First-principles data

When Cd₂Mg₃S₃Se₂ in Imm2, No. 44 (-1.6% isotropic strain within the (010) plane) is calculated with BEEF-vdW, the calculated band gap is 1.90 eV.
When Ni3In in Pm-3m (+1.8% shear strain between [110] and [001]) is calculated with WC, the density of states within about 0.2 eV of the Fermi level is 1.175 states/eV per atom, the mean Fermi velocity is 2.149 10⁵ m/s, the spin polarisation near the Fermi level is -30.78 % and the largest spin moment on one atom is 0.182 μB.
When Mn3CdO4 in R-3m is calculated with DFT (r2SCAN), the elastic Debye temperature is 453.2 K.
When MgZn₃Hg₂Te₆ (magnesium zinc mercury telluride) in C2, No. 5 is calculated with PET-OMat-S (machine-learned potential), the formation energy is -0.43 eV per atom.
When VW₃Se₆Te₂ in P6̄m2, No. 187 is calculated with rev-vdW-DF2, the formation energy is -0.46 eV per atom.
We ran DFT (PBEsol) on intermetallic Sc₄Pt₃Zn in P4/mmm, No. 123 (-0.8% isotropic strain within the (001) plane) and found that its calculated band gap is 0.00 eV.
We ran LAK on intermetallic V₂Cr₃ in I4/mmm, No. 139 (remark: doubtful: it includes the strain energy of another functional's geometry) and found that its formation energy is 0.28 eV per atom.
When Ta₃WCN₂ in Imm2, No. 44 is calculated with PET-OMAD-S (machine-learned potential), the formation energy is -0.78 eV per atom.
When Pd5Pt in P-62m is calculated with hybrid DFT (HSE06), the volume is 15.0 Å³ per atom.
We ran SevenNet-0 (machine-learned potential) on AuRhO₂ (gold rhodium oxide) in P6₃/mmc, No. 194 and found that its formation energy is -0.46 eV per atom.
When C54 TiGe₂ in Fddd, No. 70 (-3% strain applied along the [010] axis) is calculated with DFT (PBEsol), the volume is 15.1 Å³ per atom. Measurements on unstrained TiGe2 (Fddd) find a volume of 15.97 Å³/atom (diffraction).
We ran hybrid DFT (HSE06) on MgVN₂ (magnesium vanadium nitride) in R3̄m, No. 166 (opposite spins on successive (101̄1) layers) (remark: doubtful: the cells may be in different spin or electronic states, so their differences needn't come from the stated change) and found that its calculated band gap is 1.06 eV.
When intermetallic MgNiGa₅ in P4/mmm, No. 123 is calculated with SevenNet-0 (machine-learned potential), the shear modulus (Hill average) is 9.68 GPa, the Young's modulus (Hill average) is 27.64 GPa, the elastic constant C11 is 89.91 GPa, the elastic constant C12 is 47.72 GPa, the elastic constant C13 is 54.89 GPa and the elastic constant C33 is 79.28 GPa.
We ran r2SCAN+D3(BJ) on SnZr₂S₃Se₃ in R3, No. 146 and found that its hole mass (harmonic mean over directions) is 0.369 m_e and its median energy of the optical transitions is 3.741 eV.
We ran DFT (r2SCAN) on Cr₃Pb₃STe₅ in Cm, No. 8 and found that its density of states within about 0.4 eV of the Fermi level is 0.305 states/eV per atom, its spin polarisation near the Fermi level is 97.70 % and its largest spin moment on one atom is 3.998 μB.
We ran DFT (r2SCAN) on Hf₆GeSi in Pm3̄, No. 200 and found that its volume is 19.6 Å³ per atom.